## Na2BaGeO4 (#121)
DFT (r2SCAN) results
lattice thermal conductivity in its best direction at 300 K by the Boltzmann equation in r2SCAN: 2.70 W/(m K)

## α-titanium silicon carbide
r2SCAN, at 300 K with vibrations results
volume at 300 K with vibrations by r2SCAN: 12.13 Å³ per atom
experimental value: volume 11.89 Å³/atom (diffraction)

## BaWN3 (#14)
DFT (r2SCAN) results
volume: 16.8 Å³/atom

## double perovskite barium nickel tungstate
Boltzmann equation in r2SCAN+U results
remark: without scattering by spins
ratio of the best direction's lattice thermal conductivity to the worst's at 300 K by the Boltzmann equation in r2SCAN+U: 1.00
lattice thermal conductivity in r2SCAN+U at 300 K in the worst direction: 6.22 W/(m K)
mean lattice thermal conductivity at 300 K by the Boltzmann equation in r2SCAN+U: 6.22 W/(m K)

## (210) ordered InSb0.25As0.75 surface (#215)
r2SCAN+rVV10 results
surface energy: 0.82 J/m2

## (01-1) low-temperature Mn4Al11 surface
DFT (r2SCAN) results
work function: 4.36 eV

## (211) SrW4O12 surface (#229)
r2SCAN+rVV10 results
surface energy: 1.23 J/m2

## Sr4InO5 (I4)
r2SCAN+rVV10 results
contrast of the reflectance between polarisations at 633 nm: 13 points

## HgZn3S4 (Pmn21)
r2SCANh results
magnetic moment: 0.00 μB/atom

## Sc4CSb2 (#139)
DFT (r2SCAN) results
volume: 20.9 Å³/atom

## MnFe4Ga (#156)
DFT (r2SCAN) results
formation energy: 0.01 eV/atom

## ordered Sc1.5In0.5N (#194)
DFT (r2SCAN) results
shear modulus: 93 GPa
Young's modulus: 225 GPa

## Ba4SiP4 (P-43n)
r2SCAN+rVV10 results
lattice thermal conductivity in its best direction at 300 K by the Boltzmann equation in r2SCAN: 2.42 W/(m K)

## Ba2CuScO4 (#123)
r2SCAN+U+rVV10 results
volume: 16.8 Å³/atom

## NbSe5 (#63)
r2SCAN+D4 results
volume: 25.2 Å³/atom

## zirconium ditelluride (#164)
DFT (r2SCAN) results
root-mean-square Fermi velocity: 4.95 10⁵ m/s
plasma frequency along a: 2.64 eV
plasma frequency along b: 2.64 eV
plasma frequency along c: 1.53 eV

## tetragonal Nb3Si
DFT (r2SCAN) results
volume: 17.0 Å³/atom
experimental value: volume 16.95 Å³/atom (diffraction)

## delafossite silver ferrite (#166)
r2SCAN+U with the gap of HSE06, with independent particles results
film's extinction coefficient k at 248 nm: 1.55
film's refractive index n at 248 nm: 3.00

## GaPO4 (C2221)
DFT (r2SCAN) results
least Grüneisen parameter of a zone-centre line above 50 cm⁻¹: -0.12
highest zone-centre line's Grüneisen parameter: -0.08
highest zone-centre line's slope with pressure: -4.44 cm⁻¹ per GPa
highest vibration at Γ, without the longitudinal shift: 1182 cm⁻¹
slope with pressure of the highest Raman-active line: -4.44 cm⁻¹ per GPa
bulk modulus under hydrostatic pressure: 21 GPa

## Sr3LaFe2Ta2O12 (#1)
DFT (r2SCAN) results
shear modulus: 75 GPa
Young's modulus: 195 GPa

## Zr6CN3 (R3), (2-1-16) surface
r2SCAN+rVV10 results
surface energy: 2.38 J/m2

## TlTiSbO6 (#149)
r2SCAN+U+rVV10 results
magnetic moment: 0.00 μB/atom

## KInO2 (R-3m)
an independent-particle absorption spectrum (r2SCAN, shifted to HSE06's gap) results
calculated height of the onset of absorption above the band gap: 0.42 eV
birefringence at 589 nm: 0.075
refractive index at 589 nm: 1.89

## Mg2Ni3Si Laves phase
DFT (r2SCAN) results
spin polarisation of the current, negative for the minority spin: 0.00 %
lowest plasma frequency of any direction: 2.69 eV
highest plasma frequency of any direction: 5.21 eV
resistivity times mean free path: 16.4 10⁻¹⁶ Ω m²
resistivity times mean free path, along the best axis: 9.1 10⁻¹⁶ Ω m²
resistivity times mean free path, along the worst axis: 27.5 10⁻¹⁶ Ω m²